Computed values

ZnAlAsS (R3m, no. 160) by derived from AMSET without the carriers' screening of phonons (r2SCAN's bands fitted to HSE06's, with spin-orbit coupling), and from the phonons' Boltzmann equation (r2SCAN+rVV10) => peak figure of merit with holes at 600 K for the lattice scaled from 300 K 0.068
palladium indium antimonide (Pd$_8$In$_2$Sb) (P4/mmm, no. 123) by Ziman's formula (on r2SCAN's electron-phonon coupling, with PBEsol's spin-orbit correction) => rise of the phonon-limited resistivity with temperature at 300 K in r2SCAN, with any correction for spin-orbit coupling 0.349 % per K
NaTlO2 (R-3m) by HSE06 => computed band gap 1.84 eV
LiTl4F5 (P-1) by r2SCAN+rVV10 => formation energy -2.08 eV/atom
sodium lanthanum oxide (Na$_3$LaO$_3$) (Pm$\bar{3}$m, no. 221) by G₀W₀@r2SCAN, before the exciton => computed band gap by G0W0, before the exciton 2.75 eV
Mg2ScO3 (Immm) by anisotropic Eliashberg theory in PBEsol => superconducting temperature by anisotropic Eliashberg theory 0.0 K
Nb3Si2 (P4/mbm) by r²SCAN => least Grüneisen parameter of a zone-centre line above 50 cm⁻¹ 1.21, highest zone-centre line's Grüneisen parameter 1.60, highest zone-centre line's slope with pressure 3.74 cm⁻¹ per GPa, highest vibration at Γ, without the longitudinal shift 471 cm⁻¹, highest Raman-active line's slope with pressure 3.74 cm⁻¹ per GPa, bulk modulus under hydrostatic pressure 202 GPa
LiTaTeO6 (R3) by Boltzmann equation in the hybrid HSE06 => share of the lattice thermal conductivity that is tunnelling between modes at 300 K by the Boltzmann equation in HSE06 2.76 %, ratio of the best direction's lattice thermal conductivity to the worst's at 300 K by the Boltzmann equation in HSE06 1.41, lattice thermal conductivity in HSE06 at 300 K in the worst direction 10.76 W/(m K), mean width of the phonons, as a share of their frequency, at 300 K by the Boltzmann equation in HSE06 1.71 %, mean lattice thermal conductivity at 300 K by the Boltzmann equation in HSE06 12.23 W/(m K)
sodium aluminum germanide (NaAlGe) (P4/nmm, no. 129) by r²SCAN => density 3.23 g/cm³, energy above competing phases -121 meV/atom, cohesive energy 3.12 eV/atom, states at Fermi level 0.10 per eV per atom
scandium gallium germanide (Sc$_2$GaGe) (Amm2, no. 38), (110)-oriented surface by r²SCAN => work function 4.08 eV
radium strontium zirconium oxide (RaSrZr$_2$O$_6$) (P4/mmm, no. 123) by r2SCANh => volume 14.7 Å³/atom
intermetallic Zr$_2$FeNi$_6$ (C2/m, no. 12) by r²SCAN => volume 12.9 Å³/atom
K6PbSe4 (P63mc) by r2SCAN+rVV10 (remark: without LO-TO splitting) => highest zone-center phonon 165 cm-1
LiFePO4 (Pnma) by r2SCAN+U => largest atomic moment 3.46 μB, magnetisation 0.00 T, lead of parallel spins over the best other order -13 meV per magnetic atom [experiment: ordered moment = 4.09 μB (olivine, orthorhombic, for Fe, quoted from earlier work), saturation moment per atom = 0.6286 μB (orthorhombic olivine, single crystal, in a saturating field, 5 K, pulsed-field magnetization)]
indium aluminum phosphide (InAl$_2$P$_3$) (Imm2, no. 44) by r2SCAN+rVV10 => volume 21.9 Å³/atom
barium lead oxide (BaPb$_3$O$_4$) (P$\bar{6}$2c, no. 190) by HSE06 => computed least direct gap 2.95 eV, density 8.03 g/cm³, energy above competing phases -1 meV/atom